DFT results

At the PET-OMat-S (machine-learned potential) level, YTaN2O (Pmc2_1, #26) shows a lowest Γ-point phonon frequency excluding acoustic modes (imaginary reported as negative) of 85.74 cm-1.
At the r2SCAN level, VZr2Se5S (Cm, #8) shows a magnetic moment of 0.12 μB per atom.
Measurements on unstrained BiSBr (Pnma) find a volume of 26.00 Å³/atom (diffraction). According to SCAN+rVV10, BiSBr (bismuth sulfide bromide) (P2_1/m, #11) (biaxial ε∥ = +1.6%, (100) plane) has a volume per atom of 30.4 Å3/atom.
At the r2SCAN+rVV10 level, TaGa (Cmcm, #63) shows a N(E) within ~0.2 eV of EF of 0.207 states/eV per atom and an average Fermi velocity of 5.402 10⁵ m/s.
Experiment gives unstrained Ba3V2O8 (R-3m) a volume of 15.79 Å³/atom (diffraction). At the r2SCAN+D3(BJ)-ATM+SOC level, palmierite-type barium orthovanadate (-1.5% uniaxial deformation along [1-100]) shows a volume per atom of 15.6 Å3/atom.
According to PBEsol+SOC, HfFe5 (F-43m) (+3.6% uniaxial strain along [110]) has a magnetic moment of 1.80 μB per atom.
At the EAM (force field) level, WAu4 (R-3m, #166) shows a lowest Γ-point phonon frequency excluding acoustic modes (imaginary reported as negative) of 27.20 cm-1.
When Bi2S3 (Pnma) is measured, the volume is 25.35 Å³/atom (diffraction). At the r2SCAN+D3(BJ) level, bismuthinite (bismuth trisulfide) (Pnma, #62) shows a volume per atom of 25.0 Å3/atom.
According to PBEsol+SOC, Hg3AsClI2 (Pm, #6) has a ΔHf of -0.37 eV/atom.
According to PBEsol, Sc2Ru3Ir (R-3m, #166) (fixed Sc2Fe3Ir cell) has a lowest Γ-point phonon frequency excluding acoustic modes (imaginary reported as negative) of 72.18 cm-1.
According to HSE06, W3ZrTi2N6 (P4/mmm, #123) has a volume per atom of 10.1 Å3/atom.
According to PBEsol, Sr2Bi2O2Te3 (C2/m, #12) has a theoretical Eg^dir of 1.164 eV.
At the PET-OMat-S (machine-learned potential) level, MgTe (P42/mnm) (at 4 GPa) (remark: doubtful: the result may have an error that comes from the set-up or the analysis) shows a lowest Γ-point phonon frequency excluding acoustic modes (imaginary reported as negative) of 29.93 cm-1.
At the HSE06 level, FeRhNi4 (Amm2) (remark: doubtful: the cell isn't fully relaxed) shows a N(E) within ~0.2 eV of EF of 0.295 states/eV per atom, a degree of spin polarisation around EF of -22.93 % and a largest atomic spin magnetic moment of 3.504 μ_B.
At the vdW-DF3-opt1 level, Mg3Sc2Os (P4/mmm, #123) shows a volume per atom of 20.6 Å3/atom.
In experiments on unstrained SiO2 (quartz, P3121), the refractive index is 1.553 (at 589.3 nm, 293 K). In experiments on unstrained SiO2 (α-quartz, P3121), the electronic permittivity is 2.4. According to EV93, SiO2 (silicon dioxide) (C2, #5) (-0.75% uniaxial deformation along [100]) has an ε∞ (isotropic average) of 2.012 and a polarization-averaged long-wavelength refractive index of 1.419.
At the Stillinger-Weber (force field) level, ordered CdSe0.5S0.25Te0.25 (Pm, #6) shows a GH of 29.17 GPa, a Hill Young's modulus EH of 73.68 GPa, a maximum phonon frequency at Γ (simulation cell) of 343.4 cm-1, a formation energy referenced to the Pm phases of Cd4Se3Te and Cd4S3Te of 5.335 meV per atom, a Poisson's ratio (Voigt–Reuss–Hill average) of 0.263 and a longitudinal wave speed cL in a polycrystal of 4.022 km/s.
At the revPBE0 level, ordered Sr3Si0.5Ge0.5O (Imm2, #44) (under an applied pressure of 1.5 GPa) shows a theoretical Eg^dir of 1.246 eV.
At the PET-OMat-S (machine-learned potential) level, ordered Cd0.5Hg0.5Se0.5Te0.5 (P3m1, #156) (remark: without LO-TO splitting) shows a highest Γ-point phonon frequency of 159 cm-1.
At the evGW@r2SCAN level, ordered Ga0.2In0.8P0.4As0.6 (Imm2, #44) shows a theoretical band-gap energy of 0.88 eV.
When SrPdAs (P63/mmc) is measured, a = 4.242, c = 9.01 Å (295 K, powder XRD). According to r2SCAN, SrPdAs (P6_3/mmc, #194) has a calculated density of 6.257 g cm⁻³, an average nearest-neighbor distance of 2.762 Å, a cell length a of 4.281 Å, a unit cell dimension c of 8.994 Å and a mean bond length between the Pd site and its 3 nearest neighbours of 2.472 Å.
At the vdW-DF2 level, AgCuCdGeSe2S2 (C2, #5) shows a volume per atom of 26.5 Å3/atom.
At the r2SCAN level, K2C4N4IBr (C2/m) (remark: doubtful: the cell and its end members may not have kept one structure) shows a formation energy referenced to the C2/m phases of KC2N2I and KC2N2Br of 0.788 meV per atom.
At the rVV10 level, ordered Mo0.5W0.5Se2 (P-6m2, #187) (remark: without LO-TO splitting) shows a highest Γ-point phonon frequency of 330 cm-1.